How well do first-principles methods describe Ca2Ag7 (Cmcm)?

### Formation energy
| source | value | notes |
|---|---|---|
| PET-OMat-S (machine-learned potential) | -0.244 eV/atom | calculated |
| DFT (r2SCAN) | -0.22 eV/atom | calculated |
| DFT (PBE) | -0.244 eV/atom | calculated |
| measured | -169 kJ/mol, or -0.195 eV per atom | formation enthalpy, by solution calorimetry |
| measured | -169.2 kJ/mol, or -0.1948 eV/atom | formation enthalpy, Yb2Ag7 type, orthorhombic, solution calorimetry |